Experiment gives PS (C2/c) at ambient pressure a volume of 23.57 Å³/atom (diffraction). r2SCAN+D3(BJ) gives monoclinic PS (space group C2/c, no. 15) (under 1 GPa pressure) a mean atomic volume of 21.7 Å3/atom. PBEsol predicts that tetragonal Zn$_2$NbTi (space group P4/mmm, no. 123) (under uniaxial strain of -1% in the [100] direction) has a lowest ω$_{opt}$(Γ) (< 0 if imaginary) of 152.5 cm^-1. CHGNet 0.3.0 (machine-learned potential) predicts that CoPd3 (space group P4/mmm) (+1% biaxial strain in the (001) plane) (remark: without LO-TO splitting) has a top zone-centre optical mode of 159 cm^-1. LDA predicts that orthorhombic TaCa$_2$CsO$_5$ (space group Immm, no. 71) (remark: doubtful: it includes the strain energy of another functional's geometry) has an enthalpy of formation of -3.15 eV/atom. Experimentally, Ti2GeC (P63/mmc) has a density of 5.68 g/cm³ (theoretical density from lattice parameters). r2SCAN predicts that rhombohedral Ti$_2$GeC (space group R$\bar{3}$m, no. 166) has a ρ of 5.577 g/cm3, a mean nearest-neighbor separation of 2.279 angstrom, a lattice constant a of 3.092 angstrom, a cell parameter along the c axis of 19.47 angstrom and a C-site bond length averaged over the 6 nearest neighbours of 2.121 angstrom. PBEsol predicts that ytterbium manganese antimonide (YbMn2Sb2) (space group P-3m1, #164) (remark: not the ground state; without LO-TO splitting) has a top zone-centre optical mode of 249 cm^-1. r2SCAN gives trigonal MoTiGeC$_3$ (space group P3m1, no. 156) ((0001) in-plane biaxial strain of +1.6%, no out-of-plane cell relaxation) (remark: without LO-TO splitting) a top zone-centre optical mode of 722 cm^-1. rVV10 predicts that TiSnPtS6 (space group P3m1) (+1.8% shear strain between [1-100] and [11-20]) (remark: doubtful: the cells may differ in a second way, such as a distortion that only some of them made, so their differences needn't come from the stated change; without LO-TO splitting) has a top zone-centre optical mode of 350 cm^-1. PBEsol predicts that Li2GeSe3 (space group Imm2) (+1% biaxial strain in the (001) plane) has an E(ε) − E(0) of 0.601 meV atom⁻¹ and an avg. in-plane stress (+ = tension) of 0.412 GPa. PBEsol predicts that tetragonal CaGeN (space group P4/nmm, no. 129) (+3% [001] uniaxial strain, lateral dimensions fixed) has a calculated band gap of 0.00 eV. PET-OMat-S (machine-learned potential) predicts that Ti3SnC (space group Pm-3m) has an enthalpy of formation of -0.62 eV/atom. HSE06 predicts that cubic ZnNiCoZr (space group F$\bar{4}$3m, no. 216) has a mean atomic volume of 13.7 Å3/atom.